{"compound": "Ga3RuY3Ge2", "space_group": "P-62m", "method": "r2SCAN+SOC", "computed band gap [eV]": 0.0}
{"compound": "Co6WNb", "space_group": "P-3m1", "method": "PET-OMat-S (machine-learned potential)", "remark": "without LO-TO splitting", "highest zone-center phonon frequency [cm⁻¹]": 298}
{"compound": "Zr3HfSb2P2", "space_group": "P3m1", "system": "-1.5% biaxial strain parallel to (10-10), zero out-of-plane strain", "method": "vdW-DF", "density of states within about 0.2 eV of the Fermi level [states/eV per atom]": 0.247}
{"compound": "AgAlS2", "space_group": "P3m1", "method": "HSE06", "volume [Å³ per atom]": 18, "measured": "volume 18.14 Å³/atom (diffraction)"}
{"compound": "Nb2HfP", "space_group": "Cmcm", "system": "pressurized to 5 GPa", "method": "r2SCAN", "computed band gap [eV]": 0.0}
{"compound": "Mo3Ta4", "space_group": "I4/mmm", "method": "EAM (force field)", "volume [Å³ per atom]": 17}
{"compound": "AlAg3F8", "space_group": "C222", "system": "-1% uniaxial deformation along [100]", "method": "r2SCAN", "volume [Å³ per atom]": 15}
{"compound": "Ga2InAu2", "space_group": "P6_3/mmc", "system": "+2% uniaxial deformation along [0001]", "method": "PBEsol", "volume [Å³ per atom]": 20}
{"compound": "Mn2ZnGeO6", "space_group": "R3", "method": "r2SCAN", "net magnetic moment [μB per atom]": 0.2}
{"compound": "CrCs2ClBr5", "space_group": "I4mm", "method": "vdW-DF-cx", "density of states within about 0.2 eV of the Fermi level [states/eV per atom]": 1.051, "spin polarisation near the Fermi level [%]": 71.77, "largest spin moment on one atom [μB]": 2.475}
{"compound": "anorpiment (arsenic trisulfide)", "method": "mTASK", "onset of strong absorption (10 per μm) [eV]": 3.637, "reflectance at 589 nm [%]": 18.16, "refractive index at 589 nm": 2.485, "extinction coefficient at 589 nm": 0.000, "refractive index at 193 nm": 2.379, "extinction coefficient at 193 nm": 1.536, "measured": "As2S3 (amorphous): refractive index 2.4 (fiber glass)"}
{"compound": "zinc metagermanate", "space_group": "R-3c", "method": "PBEsol", "mean electron effective mass [electron masses]": 0.21}
{"compound": "MnPt4Ru5", "space_group": "P4/mmm", "system": "keeping the Fe5Pt4Mn lattice", "method": "BEEF-vdW", "density of states within about 0.2 eV of the Fermi level [states/eV per atom]": 1.256}
{"compound": "ZrMo2SiC4", "space_group": "P3m1", "system": "+1% biaxial strain in the (11-20) plane", "method": "r2SCAN", "volume [Å³ per atom]": 13}
{"compound": "V2Ba3O3S4", "space_group": "P6_3", "method": "r2SCAN+rVV10", "remark": "doubtful: it includes the strain energy of another functional's geometry", "formation energy [eV per atom]": -2.5}
{"compound": "W7Nb", "space_group": "P4/mmm", "system": "+3.6% uniaxial deformation along [110]", "method": "LDA", "density of states within about 0.2 eV of the Fermi level [states/eV per atom]": 0.401}
{"compound": "In2GaBP4", "space_group": "P1", "method": "r2SCAN", "energy relative to the Pmm2 order [meV/atom]": -13.29}
{"compound": "Ru3PdCo4", "space_group": "P-6m2", "method": "LDA", "remark": "not the ground state", "computed band gap [eV]": 0.0}
{"compound": "PdMn2Hf3", "space_group": "P4/mmm", "system": "(110) plane strained biaxially by +2%", "method": "r2SCAN", "remark": "doubtful", "energy relative to the unstrained cell [meV/atom]": 10.88}
{"compound": "infinite-layer NiLaO2", "method": "HSE06", "remark": "doubtful", "shear modulus (Hill average) [GPa]": 67.74, "Young's modulus (Hill average) [GPa]": 177.2, "elastic constant C11 [GPa]": 308.4, "elastic constant C12 [GPa]": 127.1, "elastic constant C13 [GPa]": 66.33, "elastic constant C33 [GPa]": 261.7}
{"compound": "NiCu2O2", "space_group": "C2/c", "system": "↑↓↑↓ spin order", "method": "HSE06", "largest spin moment on one atom [μB]": 1.649, "energy relative to the parallel start [meV per Ni atom]": 12.29}
{"compound": "TiZrGe2O8", "space_group": "I-4", "system": "(001) plane strained biaxially by -1.2%", "method": "r2SCAN", "remark": "doubtful", "mean electron effective mass [electron masses]": 7.41}
{"compound": "AuC2N3", "space_group": "Cmcm", "method": "rVV10", "remark": "doubtful", "hole mass (harmonic mean over directions) [m_e]": 0.908}
{"compound": "C22H32S4", "space_group": "P-1", "method": "r2SCAN+D3(BJ)", "hole mass (harmonic mean over directions) [m_e]": 2.025, "shear modulus (Hill average) [GPa]": 3.70, "Young's modulus (Hill average) [GPa]": 10.08, "Poisson's ratio (Hill average)": 0.360}
{"compound": "C49 zirconium disilicide", "system": "+1.5% uniaxial deformation along [100]", "method": "PBEsol", "energy relative to the unstrained cell [meV/atom]": 2.277, "uniaxial stress, positive in tension [GPa]": 2.975}
{"compound": "Ru2LaSrGe2", "space_group": "P4mm", "method": "HISS", "volume [Å³ per atom]": 23}
{"compound": "Pt3IrZr2Si4", "space_group": "P-4m2", "method": "PET-OMat-S (machine-learned potential)", "formation energy [eV per atom]": -0.9}
{"compound": "Ta2Se3", "space_group": "P2_1/m", "system": "(100) plane strained biaxially by +1.5%", "method": "HSE06", "density of states within about 0.2 eV of the Fermi level [states/eV per atom]": 0.279, "energy relative to the unstrained cell [meV/atom]": 3.927, "mean in-plane stress, positive in tension [GPa]": 2.171}
{"compound": "Au2SbSe", "space_group": "R-3m", "method": "PET-MAD-S 1.6 (machine-learned potential)", "elastic constant C44 [GPa]": 40.66, "Poisson's ratio (Hill average)": 0.408, "longitudinal speed of sound in a polycrystal [km/s]": 3.163, "transverse speed of sound in a polycrystal [km/s]": 1.244, "elastic Debye temperature [K]": 150.2}
{"compound": "infinite-layer CuCaO2", "method": "PBEsol", "density of states within about 0.2 eV of the Fermi level [states/eV per atom]": 0.176, "mean Fermi velocity [10⁵ m/s]": 6.680}
{"compound": "Ni7W6", "space_group": "R-3m", "method": "r2SCAN-L", "remark": "doubtful: it includes the strain energy of another functional's geometry", "formation energy [eV per atom]": 0.0}
{"compound": "UBC", "space_group": "Cmcm", "method": "r2SCAN", "volume [Å³ per atom]": 12}